Computed values

* MgSiO3 (magnesium metasilicate) in #12: DFT-PBEsol bulk modulus 137 GPa [experiment: MgSiO3 (orthorhombic distorted perovskite, Pnma): bulk modulus 251 GPa (single crystal, 300 K, single-crystal XRD in DAC)]
* calcium magnesium hydride (CaMgH4) in #11: DFT-PBEsol calculated band gap 2.18 eV